compound	symmetry	system	functional	calculated bandgap [eV]	observed
Mo1 Pt1 Ru1 W1	Pmmm	lattice parameters set to NbMoRuPt values	HSE06	0.00	-
Pd1 Rh2 Si2	P4/mbm	-	HISS	0.00	-
Pb1 Se1 Sn4 Te4	I4/mmm	-	LDA	0.00	-
K1 O3 Ta1	Pm-3m	uniaxially strained by -1% along [111]	DD-r²SCANH	4.17	K1 O3 Ta1 (Pm-3m): band gap 3.5 eV (n-type)
Cu1 S4 Sb1	C2/c	-	rVV10	0.53	-
C5 Si2 V1 W2	P3m1	-	PBEsol	0.00	-
Ag1 In1 Se3 Sr1	Cmcm	lattice parameters set to SrYAgSe3 values	HSE12+SOC	0.90	-
Ca1 Cs1 P1	P4/nmm	biaxially strained by +0.5% in the (001) plane	r2SCAN	1.88	-
Al2 Ga1 In1 Sb4	P-42m	-	evGW0@r²SCAN	1.04	-
Ca1 F1 La1 S2	P4/nmm	-	HSE06	0.93	-
In1 Pt4 Y1	F-43m	-	r2SCAN	0.00	-
Al1 Li1 Te2	P-3m1	-	B1WC	1.29	-
Cu1 Nb1 O3	C2/m	biaxially strained by -2% in the (001) plane	GW (G0W0 from r²SCAN)	2.50	unstrained Cu1 Nb1 O3 (C2/m): band gap 2.0 eV
Cl4 F2 Rb2 Sn1	C2/m	-	r²SCAN+SOC	3.95	-
lithium niobate-type MgTiO3	-	-	HSE06	5.18	MgTiO3 (R-3): band gap 3.7 eV (298 K)
γ-Sr2GeSe4	-	biaxially strained by -2.25% in the (001) plane	r²SCANh	2.61	unstrained Sr2GeSe4 (Ama2): band gap 2.0 eV (optical)
Ba2 Bi1 O6 Sb1	C2/m	-	HSE06	2.81	-
Co2FeGa	P4/mmm	on the lattice of Co2FeAl	TM	0.00	unstrained Co2FeGa (Fm-3m): band gap 0 eV (metallic, no gap)
Al1 Bi2 Ga3 P2	P3m1	-	PBEsol	0.00	-
LaCaAuAg	F-43m	on the lattice of SrCaAuAg	HSE06	0.00	-
Ag1 Cu1 S4 Si1 Zn1	I-4	-	r2SCAN	1.54	-
zinc-blende PbTe	-	-	HSE06	0.98	PbTe (rock salt, Fm-3m): band gap 0.19 eV (4 K, earlier experiment)
fct CoPt	-	uniaxially strained by -2% along [001]	revTPSS	0.00	unstrained CoPt (phase not stated): band gap 0 eV (metallic, no gap)
Mg3 Se1 Te3 Zn1	Cm	biaxially strained by -1.5% in the (100) plane	HSE06	2.52	-